Calculated properties

Be3N2, (10-10) film, about 7 Å thick, with Mn for the outermost Be by PBEsol => mean distance to the nearest neighbour 1.684 Å, height between the outermost atoms 7.152 Å, distance from a replaced site to the nearest atom of the rest of the film 1.811 Å
ordered GaTe<sub>0.5</sub>Se<sub>0.5</sub> [#62], two-dimensional crystal, 1 layer by r²SCAN+rVV10 => hole mass (harmonic mean over directions) 2.755 m_e
Ni<sub>10</sub>Al<sub>2</sub>SeS<sub>3</sub> [#38] by r²SCAN+rVV10 => density 6.224 g/cm³, mean distance to the nearest neighbour 2.262 Å, lattice constant a 4.978 Å, lattice constant b 4.978 Å, lattice constant c 17.57 Å, mean distance from Se to its 4 nearest neighbours 2.308 Å
3R-silver aluminate, Sb at the Al position, 1 in 16 by HSE06 (remark: doubtful: it includes the strain energy of another functional's geometry) => substitution energy 7.61 eV
Y3PTe2 [P-3m1], (10-10) surface, 10.7 Å film by r²SCAN+SOC => surface energy 1.08 J/m2
ZrPdAg [P63/mmc], (10-10) surface, 12.3 Å film by r2SCAN => mean distance to the nearest neighbour 2.658 Å, distance between the film's outermost nuclei 10.66 Å, shortest distance between two atoms 2.547 Å
HfB [Cmcm] by TASK => density of states within about 0.2 eV of the Fermi level 0.356 states/eV per atom, mean Fermi velocity 6.039 10⁵ m/s
NbMoNi<sub>2</sub>Al<sub>4</sub> [#115], neutral Al on the Ni site, 32-atom cell by r²SCAN+rVV10 => density of states within about 0.4 eV of the Fermi level 0.741 states/eV per atom
Ni<sub>5</sub>PbAs [#123] by SevenNet-0 (machine-learned potential) => volume 13.5 Å³/atom
Ga8Te2Se3S3 [P1] by GW (G0W0 from r²SCAN) => calculated widest gap near the Fermi level 1.569 eV, calculated gap between filled and empty levels 1.569 eV
KIrS<sub>2</sub> [#164] by MS-PBEl (remark: doubtful: it includes the strain energy of another functional's geometry) => formation energy -0.60 eV/atom
Sr<sub>2</sub>YCu<sub>3</sub>O<sub>6</sub> [#123], (101) slab, 3.6 Å film by MACE-MPA-0 (machine-learned potential) => surface energy 0.65 J/m2
SrZn<sub>2</sub>P<sub>2</sub> [#139], (100) slab, 11.7 Å film by HISS => calculated band gap 0.80 eV; vs experiment: bulk SrZn2P2 (P-3m1): band gap 1.7 eV (powder, diffuse reflectance)
Sn2PtS5Se [Cm] by r²SCAN+D3(BJ) => volume 22.2 Å³/atom
La<sub>2</sub>Pt<sub>6</sub>Zn, (0001) slab, about 12 Å thick (on the ordered crystal's own axes) by r2SCAN => density of states within about 0.2 eV of the Fermi level 0.246 states/eV per atom
Cd<sub>2</sub>Zn<sub>3</sub>S<sub>3</sub>Se<sub>2</sub> [#8] by HSE06 => calculated widest gap near the Fermi level 1.713 eV, calculated gap between filled and empty levels 1.713 eV